Computed values

MACE-MPA-0+D3(BJ) (machine-learned potential) predicts that a neutral Sb vacancy (site 1 of 4) in CdIn4Sb4Se [Cm] (30-atom cell, from the pure elements) has an E_form of 1.45 eV.
HSE06 gives Ti2SnO6 [P-31m] an average volume per atom of 10.7 A^3/atom.
GGA-PBEsol predicts that MoCr [Pm-3m] has an electronic DOS in a window of about ±0.2 eV centered on the Fermi energy of 0.648 states/eV per atom and an average electron speed at the Fermi level of 4.934 10⁵ m/s.
PET-OMat-S (machine-learned potential) gives FePt4Ni3 [I4/mmm] a lowest zone-center optical phonon frequency (negative if imaginary) of 78.60 cm-1.
PET-OMAD-S (machine-learned potential) gives Ge on the Sn site (Ge_Sn) in stannite Cu2CdSnSe4 [I-42m] (1 in 4) a substitutional energy of 0.23 eV.
r²SCAN gives the (100) FeCoPtNi surface [I-4m2] (3.7 Å film) a surface formation energy of 2.36 J m⁻².
r²SCAN gives the (100) surface of YRhPO [P4/nmm] (5.9 Å film) a mean distance to the closest neighbouring atom of 2.215 Å, an extent of the slab's atomic coordinates along the surface normal of 4.186 Å and a minimum nearest-neighbour distance of 2.158 Å.
r²SCAN gives ScSeS [P-1] (remark: doubtful) an electron effective mass m* of 0.51 mₑ.
HSE06 predicts that Co2Cu2Al [I4/mmm] (remark: doubtful: the run may have ended in a false, metastable or unconverged electronic or spin state) has a total magnetic moment per atom of 0.62 μB/atom.
r²SCAN predicts that the (101) BaRh2Ge2 surface [I4/mmm] (7.9 Å film) has a mean distance to the closest neighbouring atom of 2.606 Å, an extent of the slab's atomic coordinates along the surface normal of 6.473 Å and a minimum nearest-neighbour distance of 2.360 Å.
GGA-PBEsol predicts that the (100) surface of ScNb2Si2 [P4/mbm] (17.1 Å film) has a work function φ of 3.96 eV.
PET-OMat-S (machine-learned potential) predicts that Fe on the Cu site (Fe_Cu) (4-fold site) in Sr3Cu9Al2 [C2/m] (1 in 18) has a substitutional energy of 0.87 eV.
vdW-DF2 gives Co on the S site (Co_S) in GaS [R-3m] (1 in 14) a total spin magnetic moment of the cell of 1 μ_B and a largest local magnetic moment (spin contribution) of 1.211 μ_B.
SOGGA gives AgAl6 [R-3m] an electronic DOS in a window of about ±0.4 eV centered on the Fermi energy of 0.337 states/eV per atom.
PBEsol+D3(BJ) predicts that a neutral Cl vacancy defect (v_Cl) in ordered LiCl0.5Br0.5 [P-4m2] (32-atom cell, from the pure elements) (remark: doubtful: it includes the strain energy of another functional's geometry) has an E_form of 5.11 eV.
MACE-MPA-0 (machine-learned potential) gives the (100) In5Sn6 surface [C2/m] (9.1 Å film) a surface formation energy of 0.31 J m⁻².
GGA-PBEsol predicts that α-MnO2 (remark: not the ground state) has a total magnetic moment per atom of 1.00 μB/atom.
r²SCAN predicts that a neutral Hf vacancy defect (v_Hf) (13-fold site) in Hf6MnSn2 [P-62m] (27-atom cell) has an average outward relaxation of the first-neighbor shell around the defect of -0.028 Å and a maximum change in position of a host atom of 0.172 Å.
N12-SX predicts that the (110) MgCuP surface [F-43m] (6.1 Å film) has a computed energy band gap of 0.84 eV.
GGA-PBEsol predicts that the (001) surface of Cr2Rh5 [C2/c] (6.7 Å film) has a surface formation energy of 2.94 J m⁻².
GGA-PBEsol predicts that S substituting for N in Ca2PtAuN [P4/mmm] (1 in 8) has a substitutional energy of 0.08 eV.
HSE06 predicts that Li on the Sn site (Li_Sn) in Ti2Sn [P6_3/mmc] (1 in 12) has an electronic DOS in a window of about ±0.4 eV centered on the Fermi energy of 0.498 states/eV per atom.
HISS gives the (010) BaCuCrTe3 surface [P2_1/m] (4.2 Å film) an E_vac − E_CBM of 4.86 eV.
PET-MAD-S 1.6 (machine-learned potential) predicts that a neutral In vacancy defect (v_In) (site 1 of 5) in In5N2As2Sb [Cm] (30-atom cell, from the pure elements) has an E_form of 2.82 eV.
HSE06 predicts that a neutral Cu-on-Ag antisite in Sc4Pt2AgCu [R-3m] (32-atom cell, from the pure elements) (remark: doubtful: it includes the strain energy of another functional's geometry) has an E_form of -0.14 eV.
HSE06 predicts that the (001) Li4SeO5 surface [C2/c] (15.5 Å film) has a computed minimum vertical band gap of 5.048 eV.
r²SCAN predicts that a neutral Pd-on-Mo antisite in Hf2MoPd [Fm-3m] (32-atom cell) has an average outward relaxation of the first-neighbor shell around the defect of 0.030 Å and a maximum change in position of a host atom of 0.030 Å.
revPBE0 gives ordered Hg0.4Zn0.6Se0.2S0.6Te0.2 [Pm] (remark: doubtful: it includes the strain energy of another functional's geometry) an energy relative to the composition-weighted average of Hg2Zn3Se4Te and Hg2Zn3S4Te in their R3m forms of -0.767 meV/atom.
r²SCAN+D3(BJ) predicts that Zr on the Ca site (Zr_Ca) (18-fold site) in Ca3Au9Sn2 [C2/m] (1 in 6) (remark: doubtful) has a substitutional energy of 0.91 eV.
GGA-PBEsol gives the (11-20) MgSc2N surface [P6_3/mmc] (8.0 Å film) a surface formation energy of 1.42 J m⁻².
r²SCAN predicts that Pd4Pt2AlIn [I4/mmm] has a computed energy band gap of 0.00 eV.
HSE06 gives Tl on the Al site (Tl_Al) in RuAl2 [Fddd] (3.12% Tl) a computed max. energy gap near E_F of 0.563 eV and a computed energy of the lowest unoccupied state relative to the highest occupied state of 0.563 eV. In experiments on undoped RuAl2 (Fddd), the band gap is 0.3 eV (polycrystal, 95% dense, Arrhenius fit of resistivity above 500 K).